First-principles data

Compound & Space group & System & Functional & Remark & Result & lab value \\
\hline
Mo3ReS8 & P-6m2 & -1.5% strain applied along the [1-100] axis & GFN1-xTB (tight binding) & doubtful: it relaxed to a cell whose proportions differ from the given one's by over 8% & average volume per atom 17.6 Å³/atom & - \\
HfSnS4 & Cmmm & -0.8% biaxial strain in the (001) plane & GGA-PBE & - & DOS within ~0.2 eV of E_F 0.113 states/eV per atom; strain energy 1.116 meV per atom; average of the two in-plane principal stresses (tension taken as positive) -0.902 GPa & - \\
SnGeTe2 & C2/m & ordered, space group R-3m & LDA & doubtful: it includes the strain energy of another functional's geometry & relative energy vs. C2/m ordering -15.40 meV per atom & - \\
ZrSSe & - & isolated sheet, under an in-plane biaxial strain of +1% & GGA-PBEsol & doubtful & IP 5.90 eV & - \\
4H diamond (C) & P63/mmc & - & WC & - & bulk modulus B_0 445 GPa & C (diamond, Fd-3m): bulk modulus = 442 GPa (isothermal) \\
ZrSnS2Se2 & - & sheet, +1% uniaxial strain along a shortest lattice vector & optB88-vdW & doubtful: the cells may differ in a second way, such as a distortion that only some of them made, so their differences needn't come from the stated change & 2D uniaxial stress σ (positive in tension) 0.357 N/m & - \\
Ag2SiTeO6 & R3 & - & LDA & - & ΔH_f -1.50 eV per atom & - \\
ScGe2SbTe5 & P3m1 & biaxial ε_∥ = -0.75%, (0001) plane & HSE03 & - & calculated E_g 0.59 eV & - \\
Na2PtO2 & Immm & +2.4% biaxial strain in the (001) plane, other dimensions held & TPSS & doubtful & directionally averaged hole effective mass (harmonic mean) 2.340 m0 & - \\
InSi2NbO8 & I-4m2 & - & PET-MAD-S 1.6 (machine-learned potential) & - & average volume per atom 10.6 Å³/atom & - \\
ScAlN2 & C2/m & -3% strain applied along the [001] axis & GGA-PBEsol & - & maximum distance from N to its first-shell neighbors 2.192 Å; mean transverse normal strain 0.634 % & - \\
Al2PAs & Pmn21 & - & GFN1-xTB (tight binding) & - & θ_D^el 393.1 K & - \\
Fe4CoPt3 & I4/mmm & biaxial ε_∥ = +1.2%, (001) plane & LDA & - & net spin moment 1.70 Bohr magnetons per atom & - \\
Nb2Mo2Se5Te3 & Pm & -0.8% strain applied along the [001] axis & LDA & - & calculated E_g 0.00 eV & - \\
CaSrO4 & I422 & +3% uniaxial deformation along [001], cell otherwise fixed & vdW-DF2 & - & calculated lowest direct bandgap 2.627 eV & - \\
Ag5NiSn2 & Pmm2 & - & SevenNet-l3i5 (machine-learned potential) & - & modulus of rigidity (Hill average) 17.37 GPa; aggregate Young's modulus Y (VRH) 49.05 GPa; Voigt-Reuss-Hill Poisson ratio ν_VRH 0.412; longitudinal wave velocity of the polycrystalline aggregate 3.496 km/s; aggregate shear-wave velocity V_S 1.355 km/s; θ_D^el 173.5 K & - \\
SiGe11 & P3m1 & -0.75% strain applied along the [11-20] axis & GGA-PBE & - & strain energy 0.515 meV per atom; uniaxial stress σ (positive in tension) -0.939 GPa & - \\
rock-salt LaP & - & +3% (001) biaxial strain, out-of-plane dimension fixed & PBE+D3(BJ) & doubtful & DOS within ~0.2 eV of E_F 0.099 states/eV per atom & - \\
MgCuZnO3 & P3m1 & - & GGA-PBEsol & - & C13 96.13 GPa; C33 195.3 GPa; C44 29.59 GPa; maximum local spin moment 0.254 μB & - \\
K2CrVF10 & Pmc21 & - & PBE+U & - & ΔH_f -3.02 eV per atom & - \\
CsLuTi2O6 & Amm2 & at p = 3 GPa & GGA-PBEsol & - & effective mass of electrons 1.67 m0 & - \\
beta-NiGa & - & - & LDA & - & DOS within ~0.2 eV of E_F 0.406 states/eV per atom; mean Fermi velocity ⟨v_F⟩ 7.289 10⁵ m/s & - \\
MoN & P63/mmc & biaxial ε_∥ = -1%, (0001) plane & LDA & - & softest optical mode frequency at q = 0 (negative if unstable) 121.2 1/cm & - \\
SiS2 & P6222 & - & r²SCAN & - & directionally averaged hole effective mass (harmonic mean) 0.960 m0 & - \\
SnPbSi6 & R3m & in the SnGeSi6 lattice & GFN1-xTB (tight binding) & - & softest optical mode frequency at q = 0 (negative if unstable) -33.07 1/cm & - \\
Ge2Y2Te5 & P-3m1 & +1.5% (0001) biaxial strain, out-of-plane dimension fixed & LDA & - & calculated E_g 0.77 eV & - \\
NbZrO4 & P-4m2 & - & GGA-PBE & doubtful & average distance from the Nb site to its 4 nearest neighbors 2.044 Å & - \\
GaAl3P2Sb2 & P-4m2 & biaxial ε_∥ = +2%, (001) plane & PBE0 & - & calculated E_g 2.12 eV & - \\
W4Mo & R-3m & - & SCAN & - & DOS within ~0.2 eV of E_F 0.442 states/eV per atom & - \\
Zr2CrB2 & P4/mbm & - & PET-OMat-S (machine-learned potential) & not the ground state; without LO-TO splitting & highest optical phonon frequency at Γ 649 1/cm & - \\
Li2V3BiO8 & C2/c & - & PBE+U & - & net spin moment 0.00 Bohr magnetons per atom & - \\
tetragonal perovskite BaTiO3 & - & - & GGA-PBEsol & - & average volume per atom 12.7 Å³/atom & volume = 12.86 Å³/atom (diffraction) \\